First-principles data

Compound; Space group; Theory; Remark; Highest phonon wavenumber at q = 0 (without LO–TO splitting) [cm⁻¹]; experiment
Gd2TiO5; P21/c; r2SCAN meta-GGA; without LO-TO splitting; 830; -
C6H3Li2N3O7; P21; r2SCAN+rVV10; without LO-TO splitting; 3197; -
Sr3Ta2VO9; No. 164; r2SCAN+U; without LO-TO splitting; 847; -
Ni9O10; No. 2; r2SCAN+U; without LO-TO splitting; 561; -
Y2Mo4O15; No. 14; r2SCAN meta-GGA; without LO-TO splitting; 985; -
orthorhombic BaPbO3; -; r2SCAN meta-GGA; "has imaginary modes; without LO-TO splitting"; 617; -
Mg2SnTa2O8; C2/c; r2SCAN meta-GGA; "has imaginary modes; without LO-TO splitting"; 810; -
rhombohedral ScF3; No. 167; r2SCAN meta-GGA; without LO-TO splitting; 637; ScF3 (Pm-3m): highest zone-centre phonon = 520 cm⁻¹ (powder, infrared absorption band)